Simulation summary

ZrPtSe3Te, sheet, +1% biaxial strain in its plane
functional: DFT-PBE
vacuum work function: 4.43 eV

HfNb3Si4 [Pm, monoclinic]
functional: DFT-PBE
mean atomic volume: 15.9 A^3/atom

wurtzite zinc sulfide [P63mc, hexagonal], -1.6% (0001) biaxial strain
functional: PET-OMat-S (machine-learned potential)
strain energy per atom: 4.840 meV/atom
average in-plane normal stress (+ tensile, − compressive): -2.379 GPa

ZnGeO3 (zinc metagermanate) [Pnma, orthorhombic]
functional: PBEsol+U
remark: doubtful: it includes the strain energy of another functional's geometry
E − E(R3c): 16.72 meV/atom

CoSe (cobalt(II) selenide) [P63/mmc, hexagonal], under 2 GPa pressure
functional: vdW-DF-C09
mean atomic volume: 14.4 A^3/atom
lab value: CoSe (P63/mmc) at ambient pressure: volume 15.12 Å³/atom (diffraction)

Mg2Zn2S3Se [Amm2, orthorhombic], ε_biax = +2% in the (100) plane, all other strains zero
functional: PW91
conduction-band effective mass: 0.19 m_e

TaC (tantalum carbide) [P-62m, hexagonal]
functional: DFT (r2SCAN)
DOS within ~0.2 eV of E_F: 0.551 states/eV per atom
G_VRH: 68.44 GPa
isotropic Young's modulus in the Voigt–Reuss–Hill (VRH) scheme: 189.5 GPa
elastic modulus C11: 303.4 GPa
elastic modulus C12: 260.7 GPa
elastic modulus C13: 199.5 GPa
lab value: TaC (Fm-3m): shear modulus 221 GPa, Young's modulus 560 GPa

LiAlH4 (lithium aluminum hydride) [I41/a, tetragonal], +2% [001] uniaxial strain
functional: LAK
remark: doubtful
conduction-band effective mass: 0.58 m_e

NbSTe [P63mc, hexagonal]
functional: PBE+D3(BJ)
DOS within ~0.2 eV of E_F: 1.106 states/eV per atom

Ru4GeSi [P-6m2]
functional: DFT (LDA)
remark: doubtful: it includes the strain energy of another functional's geometry
heat of formation: -0.01 eV atom⁻¹

Se2MoO9 [Cmmm, orthorhombic]
functional: DFT-PBEsol
lattice parameter a: 6.906 Å
length of lattice vector b: 12.34 Å
unit-cell edge length c: 3.689 Å
mass density: 4.204 g/cc
average nearest-neighbor distance ⟨d_NN⟩: 1.817 Å
min. Se–1NN distance: 1.791 Å

wurtzite cadmium sulfide [P63mc, hexagonal], -2.4% (11-20) biaxial strain
functional: CHGNet 0.3.0 (machine-learned potential)
strain energy per atom: 4.344 meV/atom
average in-plane normal stress (+ tensile, − compressive): -1.097 GPa

InS (indium monosulfide), two-dimensional crystal, isotropic in-plane strain of +0.5%
functional: HSE06@PBE
theoretical minimum direct band gap: 2.910 eV

CoP (cobalt monophosphide) [P63/mmc, hexagonal]
functional: AM05
theoretical bandgap energy: 0.00 eV

ZrCrMo4N6 [P3m1, trigonal]
functional: DFT-PBE
DOS within ~0.4 eV of E_F: 0.500 states/eV per atom
spin polarization ratio near the Fermi energy: 10.07 %
largest local magnetic moment (spin contribution): 1.420 Bohr magnetons

Y3TlZnP4 [P-43m, cubic], -0.8% [111] uniaxial strain
functional: SevenNet-0 (machine-learned potential)
mean atomic volume: 30.2 A^3/atom